{"formula": "HfTaW₂B₆", "sg": "Amm2, no. 38", "xc": "a learned potential, harmonic, on a structure that the potential relaxed and DFT didn't", "MLIP-predicted lowest ω_opt(Γ) (< 0 if imaginary) [cm^-1]": 123, "highest Γ-point phonon frequency without LO-TO splitting (machine-learning potential) [cm^-1]": 807, "MLIP-predicted frequency of the softest cell-doubling mode (negative for an unstable mode) [cm^-1]": -23, "imaginary soft-mode frequency from an ML potential (most negative value, 0 if none) [cm^-1]": -23, "highest phonon wavenumber calculated with a machine-learning force field [cm^-1]": 813}
{"formula": "GaSO₃Cl₂F", "sg": "P1̄, no. 2", "xc": "a learned potential, harmonic, on a structure that the potential relaxed and DFT didn't", "MLIP-predicted lowest ω_opt(Γ) (< 0 if imaginary) [cm^-1]": 29, "highest Γ-point phonon frequency without LO-TO splitting (machine-learning potential) [cm^-1]": 1443, "MLIP-predicted frequency of the softest cell-doubling mode (negative for an unstable mode) [cm^-1]": -4, "highest phonon wavenumber calculated with a machine-learning force field [cm^-1]": 1453}
{"formula": "(NO)(CO2)(BF4)", "sg": "P21/m", "xc": "a learned potential, harmonic, on a structure that the potential relaxed and DFT didn't", "MLIP-predicted lowest ω_opt(Γ) (< 0 if imaginary) [cm^-1]": 31, "highest Γ-point phonon frequency without LO-TO splitting (machine-learning potential) [cm^-1]": 2406, "MLIP-predicted frequency of the softest cell-doubling mode (negative for an unstable mode) [cm^-1]": -14, "highest phonon wavenumber calculated with a machine-learning force field [cm^-1]": 2440}
{"formula": "HfTaN₂", "sg": "P6₃/mmc, no. 194", "xc": "a learned potential, harmonic, on a structure that the potential relaxed and DFT didn't", "MLIP-predicted lowest ω_opt(Γ) (< 0 if imaginary) [cm^-1]": 89, "highest Γ-point phonon frequency without LO-TO splitting (machine-learning potential) [cm^-1]": 635, "MLIP-predicted frequency of the softest cell-doubling mode (negative for an unstable mode) [cm^-1]": 51, "imaginary soft-mode frequency from an ML potential (most negative value, 0 if none) [cm^-1]": 0, "highest phonon wavenumber calculated with a machine-learning force field [cm^-1]": 635, "average phonon frequency from a machine-learning interatomic potential [cm^-1]": 341}
{"formula": "CrGeTaN₄", "sg": "P4₁22, no. 91", "xc": "a learned potential, harmonic, on a structure that the potential relaxed and DFT didn't", "MLIP-predicted lowest ω_opt(Γ) (< 0 if imaginary) [cm^-1]": -20, "highest Γ-point phonon frequency without LO-TO splitting (machine-learning potential) [cm^-1]": 857, "MLIP-predicted frequency of the softest cell-doubling mode (negative for an unstable mode) [cm^-1]": 11, "imaginary soft-mode frequency from an ML potential (most negative value, 0 if none) [cm^-1]": -20, "highest phonon wavenumber calculated with a machine-learning force field [cm^-1]": 857}
{"formula": "Sc₃TiB₈", "sg": "P6/mmm, no. 191", "case": "element: Ti", "xc": "a learned potential, harmonic, on a structure that the potential relaxed and DFT didn't", "MLIP-predicted lowest ω_opt(Γ) (< 0 if imaginary) [cm^-1]": 281, "highest Γ-point phonon frequency without LO-TO splitting (machine-learning potential) [cm^-1]": 856, "MLIP-predicted frequency of the softest cell-doubling mode (negative for an unstable mode) [cm^-1]": 208, "imaginary soft-mode frequency from an ML potential (most negative value, 0 if none) [cm^-1]": 0, "highest phonon wavenumber calculated with a machine-learning force field [cm^-1]": 868, "average phonon frequency from a machine-learning interatomic potential [cm^-1]": 511}
{"formula": "SrCa₃Al₂Ge₂O₁₂", "sg": "P4̄m2, no. 115", "xc": "a learned potential, harmonic, on a structure that the potential relaxed and DFT didn't", "MLIP-predicted lowest ω_opt(Γ) (< 0 if imaginary) [cm^-1]": 27, "highest Γ-point phonon frequency without LO-TO splitting (machine-learning potential) [cm^-1]": 847, "MLIP-predicted frequency of the softest cell-doubling mode (negative for an unstable mode) [cm^-1]": -27, "imaginary soft-mode frequency from an ML potential (most negative value, 0 if none) [cm^-1]": -27, "highest phonon wavenumber calculated with a machine-learning force field [cm^-1]": 847}
{"formula": "MoTe₂", "sg": "P6₃/mmc, no. 194", "case": "at: M", "xc": "a learned potential, harmonic, on a structure that the potential relaxed and DFT didn't", "MLIP-predicted lowest ω_opt(Γ) (< 0 if imaginary) [cm^-1]": 27, "highest Γ-point phonon frequency without LO-TO splitting (machine-learning potential) [cm^-1]": 294, "MLIP-predicted frequency of the softest cell-doubling mode (negative for an unstable mode) [cm^-1]": 19, "imaginary soft-mode frequency from an ML potential (most negative value, 0 if none) [cm^-1]": 0, "highest phonon wavenumber calculated with a machine-learning force field [cm^-1]": 294, "average phonon frequency from a machine-learning interatomic potential [cm^-1]": 161, "experiment": "highest zone-centre phonon 290 cm⁻¹ (micro-Raman)"}